Calculations on CaCd2ZnSe4 in R3m, no. 160 (pressure: 2 GPa) with DFT (PBEsol) (remark: without LO-TO splitting) yield an ω_max(Γ) of 268 cm^-1.
Calculations on 3R-WS2 in R3m (-2.4% uniaxial strain along [1-100]) with rVV10 (remark: without LO-TO splitting) yield an ω_max(Γ) of 417 cm^-1. When unstrained WS2 (P63/mmc) is measured, the highest zone-centre phonon is 438.3 cm⁻¹ (powder, 300 K, infrared reflectance).
With DFT (PBEsol), we obtain for B20 ruthenium monosilicide (+1% uniaxial strain parallel to [110]) (remark: without LO-TO splitting) an ω_max(Γ) of 447 cm^-1.
Calculations on TiRu3B in Pm-3m, no. 221 with DFT (PBEsol) (remark: without LO-TO splitting) yield an ω_max(Γ) of 697 cm^-1.
With MACE-MPA-0 (machine-learned potential), we obtain for MgSc2Ru in P4/mmm, no. 123 (constrained to the MgSc2Zr lattice) (remark: without LO-TO splitting) an ω_max(Γ) of 231 cm^-1.
With PET-OMAD-S (machine-learned potential), we obtain for Ru2IrAg in Pmmm, no. 47 (remark: without LO-TO splitting) an ω_max(Γ) of 222 cm^-1.
With EAM (force field), we obtain for MoFe2Ni in P4/mmm, no. 123 (pressure: 2.5 GPa) (remark: doubtful: it relaxed to a cell whose proportions differ from the given one's by over 8%; without LO-TO splitting) an ω_max(Γ) of 303 cm^-1.
Calculations on In2Al3As3P2 in R3m, no. 160 (+0.5% isotropic strain within the (0001) plane) with DFT (PBEsol) (remark: without LO-TO splitting) yield an ω_max(Γ) of 439 cm^-1.
With HSE06 hybrid DFT, we obtain for BaAu2SiTe3Se in P1 (remark: without LO-TO splitting) an ω_max(Γ) of 398 cm^-1.
With DFT (PBEsol), we obtain for Ca3SiO in Imma, no. 74 (biaxially strained by +2% in the (001) plane, cell otherwise fixed) (remark: without LO-TO splitting) an ω_max(Γ) of 368 cm^-1.
Calculations on Cs3KAu2P2 in Pm with DFT (PBEsol) (remark: without LO-TO splitting) yield an ω_max(Γ) of 307 cm^-1.
With DFT (PBEsol), we obtain for LaO2 in C2/m, no. 12 (remark: without LO-TO splitting) an ω_max(Γ) of 864 cm^-1.